{"formula": "PtNa2S2", "sg": "#71", "xc": "r²SCAN+SOC", "cell volume per atom [Å^3/atom]": 19.9}
{"formula": "SrYScTe4", "sg": "P2/m", "case": "+0.8% biaxial strain in the (001) plane", "xc": "PBEsol", "cell volume per atom [Å^3/atom]": 34.9}
{"formula": "Sc2O2S", "sg": "#164", "measured": "Sc2O2S (P63/mmc): volume 13.43 Å³/atom (diffraction)", "xc": "PBEsol", "cell volume per atom [Å^3/atom]": 13.2}
{"formula": "GaInSc2O6", "sg": "#164", "case": "at 1.5 GPa", "xc": "MACE-MPA-0+D3(BJ) (machine-learned potential)", "cell volume per atom [Å^3/atom]": 12.2}
{"formula": "NiAgYGe2", "sg": "#119", "xc": "PBEsol", "cell volume per atom [Å^3/atom]": 17.3}
{"formula": "antifluorite Mg2Si", "case": "+2% biaxial strain in the (001) plane", "measured": "unstrained Mg2Si (Fm-3m): volume 21.34 Å³/atom (diffraction)", "xc": "LDA", "cell volume per atom [Å^3/atom]": 21.1}
{"formula": "AgHf2", "sg": "#139", "xc": "HISS", "cell volume per atom [Å^3/atom]": 20.8}
{"formula": "Mg2BaSb2", "sg": "#139", "measured": "Mg2BaSb2 (P-3m1): volume 31.92 Å³/atom (diffraction)", "xc": "r2SCAN", "cell volume per atom [Å^3/atom]": 31.0}
{"formula": "Mn3Ga2Al", "sg": "Cmmm", "xc": "r²SCAN+rVV10", "cell volume per atom [Å^3/atom]": 13.3}
{"formula": "Ag4KCsRb2S4", "sg": "#12", "xc": "HSE06", "cell volume per atom [Å^3/atom]": 27.8}
{"formula": "CaLuS2", "sg": "P4/mmm", "xc": "r2SCAN", "cell volume per atom [Å^3/atom]": 20.7}
{"formula": "ordered Mg0.25Zn0.75O", "sg": "#115", "case": "+1% biaxial strain in the (001) plane", "xc": "PET-OMat-S (machine-learned potential)", "cell volume per atom [Å^3/atom]": 12.4}
{"formula": "MgBa2S2BrCl", "sg": "#107", "xc": "PBEsol", "cell volume per atom [Å^3/atom]": 27.6}
{"formula": "BiOsBa2O6", "sg": "#148", "xc": "SOGGA", "remark": "not the ground state", "cell volume per atom [Å^3/atom]": 15.1}
{"formula": "CuBaGe3", "sg": "#107", "xc": "PBEsol", "cell volume per atom [Å^3/atom]": 20.5}
{"formula": "SnInLaSr", "sg": "#216", "xc": "PET-OMat-S (machine-learned potential)", "cell volume per atom [Å^3/atom]": 31.9}